Within PBEsol, GeMnTe₄Tl₂ in I4̄2m, #121 (+2.4% (001) biaxial strain) is found to have a lattice constant a of 8.485 Å, a lattice constant c of 6.659 Å, a density of 7.250 g/cm³, a mean distance to the nearest neighbour of 2.814 Å, a shortest distance from Mn to its first shell of neighbours of 2.695 Å and a longest distance from Mn to its first shell of neighbours of 2.695 Å. Experiment gives unstrained GeMnTe4Tl2 (I-42m) a = 8.399, c = 6.963 Å (175 K, diffraction).
AgCoFePb in F4̄3m, #216 (P = 6 GPa) was studied in PBE, where its lattice constant a equals 6.324 Å, its density equals 11.29 g/cm³, its mean distance to the nearest neighbour equals 2.738 Å, its shortest distance from Ag to its first shell of neighbours equals 2.738 Å, its longest distance from Ag to its first shell of neighbours equals 2.738 Å and its change in volume equals -5.489 %.
Within rev-vdW-DF2, ScGe2SbTe5 in P3m1 (-1.2% biaxial strain in the (0001) plane) is found to have a lattice constant a of 4.164 Å, a lattice constant c of 17.23 Å, a density of 6.099 g/cm³, a mean distance to the nearest neighbour of 2.919 Å, a shortest distance from Ge to its first shell of neighbours of 2.893 Å and a longest distance from Ge to its first shell of neighbours of 3.082 Å.
GeHf₂Mn₄Si₃ in Pma2, #28 was studied in PBE, where its lattice constant a equals 5.089 Å, its lattice constant b equals 7.157 Å and its lattice constant c equals 7.567 Å.
Within PBEsol, O₆Pb₂ScTa in Pmm2, #25 (-0.5% (001) biaxial strain) is found to have a lattice constant a of 3.992 Å, a lattice constant b of 8.075 Å, a lattice constant c of 4.197 Å, a density of 9.036 g/cm³, a mean distance to the nearest neighbour of 2.045 Å and a shortest distance from Sc to its first shell of neighbours of 1.991 Å.
Within PBE+U, MgZn3Cr8O16 in Cm is found to have a lattice constant a of 10.36 Å, a lattice constant b of 6.002 Å, a lattice constant c of 10.36 Å and a β of the conventional cell of 109.2 °.
Within PBE+U, F₆FeHgNa in P321, #150 is found to have a lattice constant a of 9.399 Å and a lattice constant c of 5.204 Å.
CoGe₄Pt₃ in Pm, #6 (+0.8% (010) biaxial strain) was studied in PBE, where its lattice constant a equals 5.653 Å, its lattice constant b equals 3.647 Å, its lattice constant c equals 6.207 Å, its density equals 12.13 g/cm³, its mean distance to the nearest neighbour equals 2.458 Å and its shortest distance from Pt to its first shell of neighbours equals 2.427 Å.